Calculated properties

Q: What does DFT-HSE06 give for tetragonal MgAg2GeTe4 (space group #82)?
A: The calculated band gap Eg is 1.15 eV.

Q: What does evGW0 give for orthorhombic CuRbO2 (space group #63)?
A: The calculated band gap Eg is 3.91 eV.

Task: estimate the DFT-HSE06 result for rhombohedral PbSnB2O6 (space group #148).
Answer: calculated band gap Eg 4.90 eV

Q: What does DFT-r2SCAN give for rhombohedral Ho5TeS4 (space group #166) (remark: 4f levels left out)?
A: The calculated band gap Eg is 0.00 eV.

Q: What does DFT-HSE06 give for GeSi7 (space group P-43m)?
A: The calculated band gap Eg is 0.96 eV.

Q: What does DFT-HSE06 give for langasite-type CTGS?
A: The calculated band gap Eg is 5.92 eV.

Q: What does an optimally tuned hybrid with spin-orbit coupling give for monoclinic CdMg2Se3 (space group #9)?
A: The calculated band gap Eg is 3.60 eV.

Task: estimate the DFT-r2SCAN result for Mn5Ni (space group Amm2).
Answer: calculated band gap Eg 0.00 eV

Task: estimate the DFT-HSE06 result for Zr8Ge7WO32 (space group I-4).
Answer: calculated band gap Eg 2.11 eV

Q: What does DFT-HSE06 give for rhombohedral Bi3SbTe6 (space group #160)?
A: The calculated band gap Eg is 0.74 eV.

When MgTa2O6 (P42/mnm) is measured, the optical gap is 4.28 eV (at an unstated temperature, from the absorption edge in transmission, on a single crystal).
Task: estimate the PBE0 result for orthorhombic magnesium tantalate (space group #60).
Answer: calculated band gap Eg 6.60 eV

Experiment gives MgSiP2 (I-42d) a band gap of 2.03 eV (chalcopyrite).
Task: estimate the QSGW result for chalcopyrite magnesium silicon phosphide.
Answer: calculated band gap Eg 2.65 eV